First-principles data

SevenNet-0 (machine-learned potential) gives TiTaW2 in P4/mmm a G<sub>Hill</sub> of 36.75 GPa, an aggregate Young's modulus Y (VRH) of 104.2 GPa, a C<sub>11</sub> of 263.2 GPa, a C<sub>12</sub> of 181.7 GPa, a C<sub>13</sub> of 182.5 GPa and a C<sub>33</sub> of 267.8 GPa.

MACE-MPA-0+D3(BJ) (machine-learned potential) gives SrPbZr<sub>2</sub>O<sub>6</sub> in Pmm2 a G<sub>Hill</sub> of 56.24 GPa, an aggregate Young's modulus Y (VRH) of 148.5 GPa, a Poisson's ratio (Hill) of 0.320, a longitudinal wave speed c<sub>L</sub> in a polycrystal of 5.743 km s⁻¹, a polycrystalline shear wave velocity of 2.954 km s⁻¹ and a Debye temperature derived from elastic moduli of 401.4 K.

GGA-PBE predicts that PtNi<sub>3</sub>GeSi<sub>3</sub> in Pm (remark: doubtful: it includes the strain energy of another functional's geometry) has a formation energy from the elements of -0.46 eV/atom.

revTPSS predicts that HgBa<sub>2</sub>CdO<sub>4</sub> in P4/mmm has a density of states within about 0.2 eV of the Fermi energy of 0.153 states/eV per atom.

rev-vdW-DF2 predicts that TiMoSTe3 in P3m1 (-2.25% uniaxial strain along [0001], other dimensions held) has an E<sub>strained</sub> − E<sub>unstrained</sub> of 1.897 meV/atom and a stress along the uniaxial loading direction (positive for tension) of -1.086 GPa.

GGA-PBEsol predicts that MoPt in P-6m2 has a density of states within about 0.2 eV of the Fermi energy of 0.751 states/eV per atom and an average v<sub>F</sub> of 5.702 10⁵ m/s.

r²SCAN gives CuRh2O4 in Fd-3m (remark: doubtful) a density of states within about 0.4 eV of the Fermi energy of 0.578 states/eV per atom and a spin polarization ratio near the Fermi energy of -54.16 %.

SevenNet-0 (machine-learned potential) gives ZrVN2 in P-6m2 a lowest zone-center optical phonon frequency (negative if imaginary) of 112.7 cm⁻¹.

PET-MAD-S 1.6 (machine-learned potential) gives MoWO<sub>6</sub> in P4mm ((001) biaxial strain, ε = +1.5%) a volume of 14.3 Å3/atom.

GGA-PBE gives Hf<sub>3</sub>ZrO<sub>8</sub> in P-42m a conduction-band effective mass of 0.91 m₀.

GGA-PBE gives inverse spinel MgGa2O4 in Imma (-0.8% uniaxial strain along [010]) (remark: doubtful) a harmonic average of the effective mass of holes over crystal directions of 0.860 m₀.

WC gives KCdSb in P4/nmm (+1% biaxial strain in the (001) plane) a lowest zone-center optical phonon frequency (negative if imaginary) of 36.82 cm⁻¹.

PBE+D3(BJ) predicts that WMoS<sub>3</sub>Te in P3m1 ((0001) biaxial strain, ε = +3%) (remark: without LO-TO splitting) has an ω<sub>max</sub>(Γ) of 433 cm⁻¹.

GGA-PBE gives Pb3Be3S2Se4 in P4mm a density of states within about 0.4 eV of the Fermi energy of 0.121 states/eV per atom.

PET-OMAD-S+D3(BJ) (machine-learned potential) gives ScAlN<sub>2</sub> in P4/mmm ((100) biaxial strain, ε = +0.8%) a volume of 9.8 Å3/atom.

WC gives a sheet of GaSnSbS4 (remark: doubtful) a CBM depth below vacuum of 4.70 eV.

GGA-PBE predicts that TaNb3C2N2 in I4/mmm (-1.5% biaxial strain in the (001) plane) has a computed E<sub>g</sub> of 0.00 eV.

MACE-MPA-0 (machine-learned potential) predicts that spinel zinc indate has a formation energy from the elements of -1.67 eV/atom.

GGA-PBEsol gives CaMnSSe in R3m (remark: not the ground state) a magnetic moment per atom of 1.25 μB per atom.

PET-OMAD-S (machine-learned potential) gives delta3-molybdenum mononitride ((0001) biaxial strain, ε = +1.5%) an E<sub>strained</sub> − E<sub>unstrained</sub> of 7.104 meV/atom and an average of the two in-plane principal stresses (tension taken as positive) of 7.523 GPa.

GFN1-xTB (tight binding) predicts that SiGe in Pmma ((100) biaxial strain, ε = -1.2%) (remark: without LO-TO splitting) has an ω<sub>max</sub>(Γ) of 441 cm⁻¹. Experimentally, Si0.5Ge0.5 (diamond-type random alloy, Fd-3m) has a highest zone-centre phonon of 490 cm⁻¹ (film, 300 K, Raman scattering).

GGA-PBEsol gives LiMoP2O8 in P3 a max. atomic spin moment m<sub>s</sub> of 0.545 Bohr magnetons.

PET-OMat-S (machine-learned potential) gives cubic Ba2BiTaO6 in Fm-3m (+1% uniaxial strain along [001]) an E<sub>strained</sub> − E<sub>unstrained</sub> of 1.070 meV/atom and a stress along the uniaxial loading direction (positive for tension) of 2.055 GPa.

AM05 predicts that AlInO<sub>3</sub> in R3c ((0001) biaxial strain, ε = +1.6%) has a harmonic average of the effective mass of holes over crystal directions of 1.999 m₀.